r2SCAN+rVV10 gives tetragonal InLiMg<sub>2</sub>O<sub>4</sub> (I4/mmm, no. 139) a modulus of rigidity of 105 GPa and a Young's modulus E of 256 GPa.

r2SCAN+rVV10 gives monoclinic Cr<sub>2</sub>Te<sub>4</sub>Zr (Cm, no. 8) a modulus of rigidity of 26 GPa and a Young's modulus E of 67 GPa.

DFT (r2SCAN) gives trigonal Al<sub>4</sub>C<sub>9</sub>Nb<sub>4</sub>Si<sub>2</sub> (P-3m1, no. 164) a modulus of rigidity of 163 GPa and a Young's modulus E of 397 GPa.

DFT (r2SCAN) gives tetragonal CuRuTi<sub>2</sub> (P4/mmm, no. 123) a modulus of rigidity of 58 GPa and a Young's modulus E of 158 GPa.

r2SCAN+rVV10 gives tetragonal BeHgS<sub>2</sub> (I-42d, no. 122) a modulus of rigidity of 34 GPa and a Young's modulus E of 90 GPa.

r2SCAN+U gives orthorhombic MnO<sub>16</sub>SnTi<sub>6</sub> (Cmm2, no. 35) a modulus of rigidity of 117 GPa and a Young's modulus E of 300 GPa.

r2SCAN+rVV10 predicts that P4S3I2 (Pnma) has a modulus of rigidity of 8 GPa and a Young's modulus E of 19 GPa.

DFT (r2SCAN) predicts that Ti9C4O2 (P-3c1) has a modulus of rigidity of 100 GPa and a Young's modulus E of 258 GPa.

DFT (r2SCAN) predicts that hexagonal GaPtZr (P-62c, no. 190) has a modulus of rigidity of 81 GPa and a Young's modulus E of 210 GPa.

r2SCAN+D4 predicts that rhombohedral C<sub>3</sub>Y<sub>8</sub> (R-3m, no. 166) has a modulus of rigidity of 23 GPa and a Young's modulus E of 61 GPa.

DFT (r2SCAN) predicts that monoclinic CaHf<sub>7</sub>S<sub>12</sub> (C2, no. 5) has a modulus of rigidity of 50 GPa and a Young's modulus E of 124 GPa.

DFT (r2SCAN) gives tetragonal CsMg<sub>2</sub>P<sub>2</sub>Rb (P4/nmm, no. 129) a modulus of rigidity of 19 GPa and a Young's modulus E of 45 GPa.

r2SCAN+D4 predicts that trigonal Bi<sub>7</sub>Te<sub>5</sub> (P-3m1, no. 164) has a modulus of rigidity of 12 GPa and a Young's modulus E of 33 GPa.

DFT (r2SCAN) predicts that Ni3RhTe2 (P4mm) has a modulus of rigidity of 18 GPa and a Young's modulus E of 53 GPa.

DFT (r2SCAN) gives trigonal CsNO<sub>2</sub> (P3<sub>1</sub>21, no. 152) a modulus of rigidity of 3 GPa and a Young's modulus E of 7 GPa.

DFT (r2SCAN) predicts that Sr3La5Al8O24 (Pm-3m) has a modulus of rigidity of 103 GPa and a Young's modulus E of 262 GPa.

r2SCAN+rVV10 predicts that orthorhombic BaS<sub>4</sub>Ta<sub>2</sub> (Pbcm, no. 57) has a modulus of rigidity of 43 GPa and a Young's modulus E of 112 GPa.

r2SCAN+rVV10 predicts that Ba3SiO5 (I4/mcm) has a modulus of rigidity of 43 GPa and a Young's modulus E of 111 GPa.

r2SCAN+rVV10 gives Y3ZrN4 (Cmmm) a modulus of rigidity of 146 GPa and a Young's modulus E of 352 GPa.

DFT (r2SCAN) predicts that monoclinic AgCu<sub>2</sub>O<sub>4</sub>V (C2/c, no. 15) has a modulus of rigidity of 18 GPa and a Young's modulus E of 49 GPa.

DFT (r2SCAN) predicts that tetragonal C<sub>4</sub>OSrZr<sub>4</sub> (P4/nmm, no. 129) has a modulus of rigidity of 119 GPa and a Young's modulus E of 285 GPa.

DFT (r2SCAN) gives hexagonal N<sub>3</sub>Sc<sub>2</sub>Zr (P6<sub>3</sub>/mmc, no. 194) a modulus of rigidity of 164 GPa and a Young's modulus E of 397 GPa.

DFT (r2SCAN) gives orthorhombic CuNSr (Pnma, no. 62) a modulus of rigidity of 37 GPa and a Young's modulus E of 95 GPa.

DFT (r2SCAN) predicts that tetragonal Pd<sub>6</sub>Se (P4/mmm, no. 123) has a modulus of rigidity of 43 GPa and a Young's modulus E of 117 GPa.

DFT (r2SCAN) predicts that orthorhombic CrNaO<sub>4</sub>Sn (Pmc2<sub>1</sub>, no. 26) has a modulus of rigidity of 86 GPa and a Young's modulus E of 216 GPa.

DFT (r2SCAN) predicts that monoclinic GeHf<sub>4</sub>Sc<sub>2</sub>Se<sub>12</sub> (C2/m, no. 12) has a modulus of rigidity of 25 GPa and a Young's modulus E of 60 GPa.

DFT (r2SCAN) gives orthorhombic NbSi<sub>2</sub> (C222, no. 21) a modulus of rigidity of 138 GPa and a Young's modulus E of 330 GPa. When NbSi2 (P6222) is measured, the shear modulus is 153.2 GPa (single crystal, resonant ultrasound spectroscopy) and the Young's modulus is 362.8 GPa.

r2SCAN+rVV10 predicts that HgAl2S4 (Pc) has a modulus of rigidity of 23 GPa and a Young's modulus E of 59 GPa.

r2SCAN+rVV10 predicts that LiMg3IrPtGa2 (P-4m2) has a modulus of rigidity of 37 GPa and a Young's modulus E of 100 GPa.

DFT (r2SCAN) predicts that orthorhombic Ba<sub>2</sub>O<sub>5</sub>Y<sub>2</sub> (Pnma, no. 62) has a modulus of rigidity of 43 GPa and a Young's modulus E of 110 GPa.

DFT (r2SCAN) predicts that orthorhombic BaN<sub>8</sub>OSi<sub>6</sub> (Imm2, no. 44) has a modulus of rigidity of 110 GPa and a Young's modulus E of 274 GPa.

DFT (r2SCAN) gives Pd6B (R-3) a modulus of rigidity of 48 GPa and a Young's modulus E of 132 GPa.